Simulation summary

Task: estimate the DFT (PBE) result for barium nickel trioxide (Pnma, orthorhombic).
Answer: volume per atom 13.8 Å^3/atom
In the lab, BaNiO3 (P63mc) shows a volume of 13.20 Å³/atom (diffraction).

Q: What does hybrid DFT (HSE06) give for Ag2BaGeS4 (I-42m, tetragonal)?
A: The calculated VBM–CBM gap is 1.65 eV.
Experimentally, Ag2BaGeS4 (I-42m) has a band gap of 2.02 eV (powder, UV-Vis-NIR diffuse reflectance).